r2SCAN meta-GGA run on Rh₂AgSn [Fm3̄m, no. 225] finished: intrinsic resistivity at 300 K = 5.4 uOhm cm
DFT (PBEsol) run on ordered In₀.₇₅Ga₀.₂₅N [P4̄m2, no. 115] (remark: without LO-TO splitting) finished: maximum zone-center phonon frequency (no LO-TO splitting) = 604 cm⁻¹
r2SCAN meta-GGA run on TiPdAg₂ [Pmmn, no. 59] finished: mass per unit volume = 9.527 g/cm^3, mean nearest-neighbor separation = 2.700 Å, lattice constant a = 4.694 Å, b = 5.412 Å, c-axis length = 5.077 Å, average distance from the Ag site to its 12 nearest neighbors = 2.850 Å
DFT-LDA run on MgSiAs₂ (magnesium silicon arsenide) [Cm, no. 8] finished: volume = 23.3 A^3/atom
r²SCAN+D3(BJ) run on GaAl₃P₃Sb [R3m, no. 160] finished: reciprocal of the direction-averaged inverse hole effective mass = 0.279 m₀
DFT (PBEsol) run on Cd₆Zn₂SSe₇ [P3m1, no. 156], +1.5% equibiaxial strain in (0001) finished: strain energy = 3.226 meV atom⁻¹, avg. in-plane stress (+ = tension) = 1.300 GPa
HSE06 hybrid DFT run on TiO₂ (titania) [Fd3̄m, no. 227] (remark: without LO-TO splitting) finished: maximum zone-center phonon frequency (no LO-TO splitting) = 668 cm⁻¹ [measured: TiO2 (P42/mnm): highest zone-centre phonon 828 cm⁻¹ (300 K, polarised Raman)]
HSE06 hybrid DFT run on RuPtGa₂ [P4/mmm, no. 123] (remark: without LO-TO splitting) finished: maximum zone-center phonon frequency (no LO-TO splitting) = 235 cm⁻¹
GFN1-xTB (tight binding) run on InB₃N₄ [P4̄3m, no. 215] finished: elastic stiffness coefficient c44 = 142.6 GPa, Poisson's ratio (Voigt–Reuss–Hill average) = 0.287, Vickers hardness (empirical model) = 18.67 GPa, isotropic aggregate VP = 8.971 km s⁻¹, S-wave velocity of the polycrystalline material = 4.902 km s⁻¹, Debye temperature (elastic) = 807.1 K
HSE06 hybrid DFT run on IrAl2 [Immm] finished: calculated bandgap energy = 0.00 eV
HSE06 hybrid DFT run on VZr₂ [P6/mmm, no. 191] finished: S-wave velocity of the polycrystalline material = 2.448 km s⁻¹, Debye temperature (elastic) = 298.5 K
DFT (PBEsol) run on RbNa₂CuSe₂ [I4mm, no. 107] finished: n at 193 nm = 1.317, imaginary refractive index (193 nm) = 1.294, mean long-wavelength refractive index = 2.000
DFT (PBEsol) run on W2NiAl3 [R-3m] finished: lowest zone-centre optic mode frequency (negative when imaginary) = 117.6 cm⁻¹
mBEEF run on AlBP₂ [P3m1, no. 156], at 2.5 GPa finished: volume = 15.5 A^3/atom
HSE06 hybrid DFT run on LaCo2Al [R-3m], on the lattice of LaPd2Al finished: lowest zone-centre optic mode frequency (negative when imaginary) = 72.73 cm⁻¹
rVV10 run on BiAsSe₃ [R3m, no. 160], at 1 GPa finished: lowest zone-centre optic mode frequency (negative when imaginary) = 40.49 cm⁻¹
HSE06 hybrid DFT run on TiRhAg [C2/c, no. 15] finished: calculated bandgap energy = 0.00 eV
PET-MAD-S 1.6 (machine-learned potential) run on Ca2CdZnSe2S2 [C2] (remark: without LO-TO splitting) finished: maximum zone-center phonon frequency (no LO-TO splitting) = 287 cm⁻¹
DFT (PBEsol) run on K₃NbO₄ [I4/mmm, no. 139] finished: mass per unit volume = 3.611 g/cm^3, mean nearest-neighbor separation = 2.211 Å, lattice constant a = 4.645 Å, c-axis length = 11.69 Å, average distance from the K site to its 6 nearest neighbors = 2.663 Å
r²SCAN+D3(BJ) run on epsilon-InSe [P-6m2], +1.6% uniaxial strain along [0001] finished: lowest zone-centre optic mode frequency (negative when imaginary) = 15.20 cm⁻¹
r2SCAN meta-GGA run on Nb₃W₂Al [P4/mmm, no. 123] finished: volume = 16.8 A^3/atom
DFT (PBEsol) run on orthorhombic potassium niobium oxide, +1.2% equibiaxial strain in (001) finished: lowest zone-centre optic mode frequency (negative when imaginary) = -162.6 cm⁻¹, average ε∞ = 5.578, mean long-wavelength refractive index = 2.362 [measured: unstrained KNbO3 (Amm2): electronic permittivity 4.5 (single crystal, at 1060 nm, square of refractive index at 1.06 um), refractive index 2.33 (at 633 nm)]
DFT (PBEsol) run on HgTl₂SnI₄ [C2/m, no. 12] finished: reciprocal of the direction-averaged inverse hole effective mass = 0.464 m₀, G_Hill = 7.30 GPa, Young's modulus E in the Hill approximation = 19.20 GPa, Poisson's ratio (Voigt–Reuss–Hill average) = 0.315, isotropic aggregate VP = 1.967 km s⁻¹, S-wave velocity of the polycrystalline material = 1.023 km s⁻¹
r2SCAN meta-GGA run on wurtzite indium(III) antimonide, -1.5% equibiaxial strain in (0001) finished: volume = 34.4 A^3/atom [measured: unstrained InSb (F-43m): volume 33.98 Å³/atom (diffraction)]
HSE06 hybrid DFT run on Cd₂Be₂S₃Se [R3m, no. 160], -0.5% [11̄00] uniaxial strain finished: calculated Eg^dir = 2.622 eV
DFT (PBEsol) run on Al3B2P3As2 [R3m], -1.5% biaxial strain in the (0001) plane finished: volume = 17.2 A^3/atom
SevenNet-l3i5 (machine-learned potential) run on MgPb₂Sn₂Te₅ [Imm2, no. 44] finished: heat of formation = -0.43 eV atom⁻¹
DFT-LDA run on BaBi₂S₄ [R3̄m, no. 166] finished: reciprocal of the direction-averaged inverse hole effective mass = 0.383 m₀
r²SCAN+rVV10 run on Cs₂SrZnBr₆ [Fm3̄m, no. 225] (remark: doubtful) finished: reciprocal of the direction-averaged inverse hole effective mass = 1.305 m₀
PET-MAD-S 1.6 (machine-learned potential) run on Pb₃Zn₂STe₄ [Cm, no. 8] finished: heat of formation = -0.44 eV atom⁻¹
HSE06 hybrid DFT run on perovskite cadmium titanium oxide [Pnma, no. 62] finished: calculated bandgap energy = 3.75 eV [measured: band gap 2.8 eV (powder, diffuse reflectance)]
r2SCAN meta-GGA run on AgAuIn2 [Amm2] finished: mass per unit volume = 10.52 g/cm^3, mean nearest-neighbor separation = 2.840 Å, lattice constant a = 4.358 Å, b = 3.593 Å, c-axis length = 10.77 Å, average distance from the Au site to its 9 nearest neighbors = 2.936 Å